monoclinic CaO8V3 [C2/m, no. 12] was studied in r²SCAN+U, where its bulk modulus equals 70 GPa.
ZnTaO3 [P-1] was studied in DFT (r2SCAN), where its bulk modulus equals 161 GPa.
Within DFT (r2SCAN), orthorhombic CaLaNi2 [Amm2, no. 38] is found to have a bulk modulus of 45 GPa.
Within r²SCAN+D4, 1T-titanium ditelluride [P-3m1, no. 164] is found to have a bulk modulus of 27 GPa. As measured, it has a bulk modulus of 28.6 GPa (1T, CdI2-type trigonal, powder, high-pressure synchrotron XRD).
monoclinic Ca3Pt4Y [Pm, no. 6] was studied in DFT (r2SCAN), where its bulk modulus equals 78 GPa.
Within DFT (r2SCAN), monoclinic B4Mn3W [Pm, no. 6] is found to have a bulk modulus of 255 GPa.
Within DFT (r2SCAN), rhombohedral CaN2Ta [R-3m, no. 166] is found to have a bulk modulus of 215 GPa.
Within DFT (r2SCAN), sulvanite-type copper tantalum telluride is found to have a bulk modulus of 34 GPa.
Within DFT (r2SCAN), monoclinic SiSnTi [C2/c, no. 15] is found to have a bulk modulus of 71 GPa.
hR24-tungsten triboride [R-3m, no. 166] was studied in DFT (r2SCAN), where its bulk modulus equals 300 GPa.
Within r²SCAN+rVV10, trigonal ordered ZnTe0.5Se0.5 [P3m1, no. 156] is found to have a bulk modulus of 58 GPa.
K2ZnSi2O6 [C2221] was studied in r²SCAN+rVV10, where its bulk modulus equals 61 GPa.
Within DFT (PBEsol), Ca7Sb3N2 [I4/mmm] is found to have a bulk modulus of 55 GPa.
TiVS3 [P21/m] was studied in DFT (r2SCAN), where its bulk modulus equals 68 GPa.
Within r²SCAN+rVV10, CuAlP2S6 [R3] is found to have a bulk modulus of 37 GPa.
Within DFT (r2SCAN), Ag2ZnSiSe4 [Pc] is found to have a bulk modulus of 56 GPa.